AM05 run on tetragonal MoAg in P4/nmm, tetragonal finished: calculated band gap = 0.00 eV
DFT-PBEsol run on cubic LaI₂ in Fm3̄m, cubic finished: calculated band gap = 0.00 eV; vs experiment: LaI2 (I4/mmm): band gap 0 eV (metallic, no gap)
DFT (LDA) run on trigonal ordered Ga₀.₅Sc₀.₅N in P3m1, trigonal finished: calculated band gap = 2.17 eV
GW (G0W0 from PBE) run on tetragonal ordered AlAs₀.₅Sb₀.₅ in P4̄m2, tetragonal, +2.4% uniaxial deformation along [001], cell otherwise fixed finished: calculated band gap = 1.29 eV
HSE06@PBE run on trigonal GaBP₂ in P3m1, trigonal, biaxial ε∥ = +2.4%, (0001) plane finished: calculated band gap = 1.26 eV
DFT-HSE06 run on wurtzite BP in P63mc finished: calculated band gap = 1.68 eV; vs experiment: BP (F-43m): band gap 2.0 eV (298 K)
DFT-PBEsol run on trigonal SrAlSiH in P3m1, trigonal finished: calculated band gap = 0.42 eV; vs experiment: band gap 0.63 eV (powder, optical absorption)
DFT-r2SCAN run on ScInN2 in P4/nmm finished: calculated band gap = 0.89 eV
PW91 run on tetragonal RuCuTi₂ in P4/mmm, tetragonal finished: calculated band gap = 0.00 eV
MS2 run on In4P3Bi in P-43m finished: calculated band gap = 0.00 eV
PBE0@PBE run on NaH in Fm-3m, at 12 GPa finished: calculated band gap = 6.18 eV
DFT-PBEsol run on hexagonal Nb₂CGa in P6₃/mmc, hexagonal, fixed Nb₂CP cell finished: calculated band gap = 0.00 eV
HSE06@PBE run on cristobalite-type BPO₄, biaxial ε∥ = +1.5%, (110) plane finished: calculated band gap = 9.42 eV
rSCAN run on zinc blende BeS finished: calculated band gap = 3.58 eV; vs experiment: band gap 5.5 eV
DFT-PBE run on trigonal CaMg₂As₂ in P3̄m1, trigonal finished: calculated band gap = 1.21 eV
HSE06@PBE run on wurtzite SiC, +1% biaxial strain parallel to (101̄0), zero out-of-plane strain finished: calculated band gap = 3.15 eV; vs experiment: unstrained SiC (2H, P63mc): band gap 3.3 eV (298 K, indirect, approximate)